| Formula | Symmetry | System | Functional | Remark | Result | measured |
|---|---|---|---|---|---|---|
| GeBi2Te4 | R-3m | two-dimensional (2D) nanosheet, number of layers: 1 | DFT (PBEsol) | - | ionization potential 5.23 eV | - |
| Li2MnTa3O8 | R3m | - | r2SCAN meta-GGA | - | magnetic moment 0.32 μ_B/atom | - |
| InCu3O2 | R-3m | Cl substituting for O, 1 in 8 | revPBE | - | DOS near EF (about ±0.4 eV) 0.183 states/eV per atom | - |
| (0 1 0)-oriented SnGeO4 surface | P2_1/c | 9.9 Å thick film | rigid-ion Morse (force field) | - | specific surface energy 2.04 J m-2 | - |
| cubic K2SiF6 | - | cesium replacing potassium, site fraction 1/8 | RPBE | - | substitution energy E_sub 0.08 eV | - |
| (11-20)-oriented ZrTiN2 surface | P-6m2 | 6.1 Å thick film | DFT (PBEsol) | - | mean NN distance 2.034 Å; distance between the top and bottom atomic planes of the slab 4.688 Å; minimum interatomic distance 1.961 Å | - |
| Ta6SnPb | Pm-3 | - | PET-OMat-S (machine-learned potential) | - | volume 19.1 Å³ per atom | - |
| (1 1 0)-oriented Ti2GaAl surface | Pmmm | 6.9 Å thick film | DFT (PBE) | - | mean NN distance 2.768 Å; distance between the top and bottom atomic planes of the slab 4.853 Å; minimum interatomic distance 2.736 Å | - |
| V2S2SeTe | P3m1 | indium replacing vanadium (next to 3 Se and 3 Te), 8.33% In doping | PBE+D3(BJ) | - | unit cell dimension a 3.288 Å; unit-cell parameter c 24.84 Å; average bond length at the dopant site (6 nearest neighbors) 2.838 Å; relative variation of the volume per atom 2.578 % | - |
| (1 0 0)-oriented BeO surface | P4_2/mnm | 11.5 Å thick film | HSEsol | - | ionization potential 8.16 eV | - |
| Li4Ag2InBi | R3m | neutral bismuth-on-lithium antisite (site 4 of 4), 32-atom cell, chemical potentials of the pure elements | DFT (PBEsol) | - | formation energy E_f 1.20 eV | - |
| L11 NiCu | - | - | DFT (PBE) | doubtful | DOS near EF (about ±0.2 eV) 0.833 states/eV per atom; degree of spin polarisation around EF -17.83 % | - |
| HfTiO4 | P2/c | - | SCAN | doubtful: it includes the strain energy of another functional's geometry | formation energy from the elements -3.62 eV per atom | HfTiO4 (orthorhombic alpha-PbO2 type, disordered, Pbcn): formation enthalpy = -2034 kJ/mol (powder, 298 K, oxide-melt solution calorimetry with tabulated oxide enthalpies) |
| YTaO4 | P2_1 | - | DFT (PBE) | - | unit cell dimension a 5.192 Å; unit-cell edge length b 5.211 Å; unit-cell parameter c 5.418 Å; density 7.634 g/cm^3; mean NN distance 2.038 Å; conventional-cell β 97.82 deg | YTaO4 (phase not stated): density = 7.5 g/cm³ (Nb-activated phosphor) |
| cubic perovskite BaZrO3 | - | neutral oxygen vacancy, 40-atom cell, chemical potentials of the pure elements | MACE-MPA-0 (machine-learned potential) | - | formation energy E_f 5.83 eV | - |
| Hf3ZrO8 | I-42m | neutral hafnium vacancy (site 2 of 2), 24-atom cell, chemical potentials of the pure elements | SevenNet-0 (machine-learned potential) | - | formation energy E_f 15.72 eV | - |
| MgZn3O4 | P3m1 | nitrogen replacing oxygen (site 1 of 4), site fraction 1/16 | DFT (PBE) | doubtful: the moment doesn't fit the electron count, so bands are partly filled on this k-mesh | total spin moment per cell 0.750 μB; highest spin moment of any atom 0.265 μB | - |
| NaLiTaNbO6 | R3 | - | SevenNet-l3i5 (machine-learned potential) | - | formation energy from the elements -2.55 eV per atom | - |
| TaC | I4/mmm | boron replacing carbon, doped at 1 in 16, biaxially strained by -2% in the (001) plane | DFT (PBE) | doubtful: the k-mesh, or the interpolation on it, may be too coarse | DOS near EF (about ±0.4 eV) 0.314 states/eV per atom | - |
| (0 0 1)-oriented rock-salt ZrC surface | - | 11.8 Å thick film | PET-OMAD-S (machine-learned potential) | - | specific surface energy 1.80 J m-2 | ZrC (Fm-3m): mean surface energy = 0.9 J/m² |
| ZrSeTe | P3m1 | neutral zirconium vacancy, 27-atom cell, chemical potentials of the pure elements | DFT-LDA | - | formation energy E_f 5.15 eV | - |
| In2AsP | P-4m2 | antimony replacing arsenic, site fraction 1/8 | PBE+D3(BJ) | doubtful: it includes the strain energy of another functional's geometry | substitution energy E_sub 0.48 eV | - |
| SnAsSe3 | - | indium replacing tin in a sheet, site fraction 1/6 | DFT (PBEsol) | doubtful | total spin moment per cell 0.495 μB; highest spin moment of any atom 0.032 μB | - |
| (0 1 0)-oriented monoclinic KO3Cl surface | - | 5.6 Å thick film | SevenNet-l3i5 (machine-learned potential) | - | specific surface energy 0.17 J m-2 | - |
| MgZnSiO4 | Imma | neutral oxygen vacancy (next to 1 Mg, 2 Si and 1 Zn), calculated in a cell of 28 atoms | r2SCAN meta-GGA | - | mean radial shift ⟨Δr⟩ of the defect's first neighbours (negative if inward) -0.117 Å; largest displacement magnitude among host-lattice atoms 0.707 Å | - |
| BiSb3Se3Te3 | Cm | - | r2SCAN meta-GGA | - | computed gap between the highest occupied and lowest unoccupied levels 0.035 eV | - |
| Al2TeSe | - | antimony replacing selenium in a sheet, site fraction 1/9 | DFT (PBEsol) | - | substitution energy E_sub 2.15 eV | - |
| (1 0 1)-oriented Ni2TlSe2 surface | I4/mmm | 11.0 Å thick film | DFT (PBE) | doubtful: it includes the strain energy of another functional's geometry | specific surface energy 0.30 J m-2 | - |
| InGaPSb | P3m1 | (11-20) surface, 6.4 Å film | DFT (PBE) | - | specific surface energy 0.25 J m-2 | - |
| monoclinic Ga2S3 | - | - | PET-OMAD-S (machine-learned potential) | - | arithmetic mean of the Voigt and Reuss shear moduli 25.24 GPa; VRH Young's modulus 60.14 GPa; Hill-averaged Poisson ratio 0.191; longitudinal sound velocity vl (polycrystalline) 4.246 km/s; aggregate shear-wave velocity VS 2.623 km/s; Debye temperature from elastic constants 310.6 K | - |
| Sc2InAlGaN5 | Imm2 | - | SevenNet-0 (machine-learned potential) | - | formation energy from the elements -0.92 eV per atom | - |
| (0 1 0)-oriented TiCoSi surface | Pnma | 7.3 Å thick film | DFT (PBEsol) | - | mean NN distance 2.312 Å; distance between the top and bottom atomic planes of the slab 5.911 Å; minimum interatomic distance 2.231 Å | - |